Compound  Space group  Case  Method  Remark  Result  measured
La$_2$ScAlO$_6$  No. 123  -  PBE  without LO-TO splitting  highest-frequency Γ mode without LO–TO splitting 721 cm-1  -
Ti$_2$CN  No. 166  -  SCAN  -  DOS within ~0.2 eV of E$_F$ 0.319 states/eV per atom; average electron speed at the Fermi level 6.187 10⁵ m/s  -
ScInGaN$_3$  No. 156  -  PBE  -  V/N 11.5 Å³ per atom  -
RhCuAl4  Cmmm  -  PBE  -  V/N 16.8 Å³ per atom  -
Ge$_4$SSe$_2$Te  No. 6  +4.5% [010] uniaxial strain  PBE  -  calculated VBM–CBM gap 0.49 eV  -
Pt  -  -  PBE  -  DOS within ~0.2 eV of E$_F$ 1.888 states/eV per atom; average electron speed at the Fermi level 4.041 10⁵ m/s; Voigt–Reuss–Hill shear modulus 55.81 GPa; Young's modulus E in the Hill approximation 155.8 GPa; stiffness matrix element C11 307.8 GPa; stiffness matrix element C12 220.1 GPa  shear modulus 62.2 GPa, Young's modulus 168 GPa (isotropic), C11 346.7 GPa (single crystal, 300 K), C12 250.7 GPa (single crystal, 300 K)
Bi$_2$O$_2$Se  No. 139  +1.6% biaxial (110) strain at constant perpendicular cell length  PBEsol  -  average nearest-neighbor distance 2.522 Å; d$_{min}$(Se–first shell) 3.289 Å; maximum first-shell bond length around selenium 3.908 Å  -
BC2N  P2221  -2.4% biaxial strain in the (010) plane  PBE  without LO-TO splitting  highest-frequency Γ mode without LO–TO splitting 1273 cm-1  -
Ca$_3$NiTa$_2$O$_9$  No. 164  -  PBE+U  -  lattice constant a 5.616 Å; unit-cell parameter c 6.930 Å  -
FeMo2  P-3m1  P-3m1 order with 50% unlike pairs  PBEsol  -  net magnetic moment μ 0.82 μ_B/atom  -
zinc blende AlP  No. 216  -  r²SCAN  -  V/N 20.5 Å³ per atom  -
K$_2$TaNbO$_6$  No. 123  -  r²SCAN+rVV10  -  calculated VBM–CBM gap 1.84 eV  KTa0.5Nb0.5O3 (alloy): band gap 3.6 eV
fluorite-type TiH$_2$  -  -  PET-OMat-S (machine-learned potential)  without LO-TO splitting  highest-frequency Γ mode without LO–TO splitting 1272 cm-1  -
Cd6Se5Te  Cm  +1.6% biaxial strain in the (100) plane  LDA  -  maximum first-shell bond length around tellurium 2.783 Å; out-of-plane strain normal to (100) -1.807 %  -
NbW$_2$MoSe$_8$  No. 156  under 4 GPa pressure  rev-vdW-DF2  -  calculated VBM–CBM gap 0.00 eV  -
LiBGeO$_4$  No. 82  shear strain of +1.5% between the [110] and [001] directions  PBE  -  static relative permittivity 6.7  unstrained LiBGeO4 (I-4): static permittivity 6.28 (polycrystal, 97% dense, Hakki-Coleman microwave resonator)